CoCu in P63/mmc by MACE-MPA-0 (machine-learned potential) → volume per atom 11.4 A^3/atom
LiZn₃SbO₆ in No. 167 by MACE-MPA-0 (machine-learned potential) (remark: without LO-TO splitting) → maximum zone-center phonon frequency (no LO-TO splitting) 751 cm⁻¹
K4PtNi in R-3m by PBEsol (remark: doubtful) → density of states N(E) averaged over approximately EF ± 0.2 eV 0.725 states/eV per atom
GeSiO4 in Cmmm by LDA → ρ 5.401 g/cc, average nearest-neighbor distance ⟨dNN⟩ 1.797 Å, lattice constant a 6.014 Å, b-axis lattice constant 6.075 Å, lattice constant c 2.773 Å, ⟨dNN⟩ (Ge site, 6-fold coordination) 1.867 Å
MgZr2O5 in Cmcm, +1.5% biaxial strain in the (001) plane, other dimensions held by PBEsol → me* 1.63 m₀
NaTlSb₂Se₄ in No. 12, -1% uniaxial strain parallel to [001] by HSE06@PBE → calculated band gap Eg 0.63 eV
OsTeSe in No. 31, constrained to the FeTeSe lattice by r2SCAN → calculated band gap Eg 0.69 eV
potassium iron sulfide (KFe₂S₆) in No. 227, pressure: 2 GPa by PBE (remark: not the ground state) → volume per atom 19.8 A^3/atom
CaMg2Sb2 in P-3m1 by PBE → minimum optical phonon frequency ω_min at the Γ point (imaginary modes negative) 74.77 cm⁻¹
intermetallic Mg₂PtPb in No. 194 by LDA → volume per atom 20.0 A^3/atom
PbSi2Ge3 in C222, -3% biaxial strain in the (010) plane by PET-OMAD-S (machine-learned potential) → elastic strain energy 12.69 meV per atom, average in-plane stress (tensile positive) -2.932 GPa
orthorhombic platinum silicide by RPBE → volume per atom 15.6 A^3/atom [experiment: volume = 14.79 Å³/atom (diffraction)]